DFT results

Within PET-MAD-S 1.6+D3(BJ) (machine-learned potential), Be₃Cd₃SSe₅ (P3m1) (-4.5% biaxial (0001) strain at constant perpendicular cell length) is found to have an E_strain of 38.64 meV/atom and a mean in-plane normal stress in the tension-positive convention of -6.969 GPa.

AlLuLaScO₆ (R3) was studied in SevenNet-l3i5 (machine-learned potential), where its formation energy equals -3.39 eV/atom.

Within GGA-PBE, zinc-blende GaN (F-43m) is found to have a volume per atom of 11.8 Å^3/atom. As measured, GaN (P63mc) has a volume of 11.52 Å³/atom (diffraction).

LiZnC12 (P6/mmm) was studied in PET-MAD-S 1.6 (machine-learned potential) (remark: without LO-TO splitting), where its highest optical phonon frequency at Γ equals 1224 cm^-1.

Within LDA, Cr₂Te₃ (R3̄) (uniaxially strained by +3.6% along [0001]) is found to have a net magnetization of 0.01 Bohr magnetons per atom. In experiments on unstrained CrTe1.5 (alloy, P-31c), the saturation moment per atom is 0.72 μB (5 K, magnetisation isotherm).

Within GGA-PBE, K6TaNbO16 (C2) (-2% biaxial strain in the (001) plane) is found to have an E_strain of 2.774 meV/atom and a mean in-plane normal stress in the tension-positive convention of -1.191 GPa.

Within WC, Sc₃GaZn₂O₈ (R3̄m) is found to have a theoretical smallest valence-to-conduction band gap at the same k-point of 2.915 eV.

Bi₂GaIn (P4/mmm) was studied in PW91, where its volume per atom equals 28.1 Å^3/atom.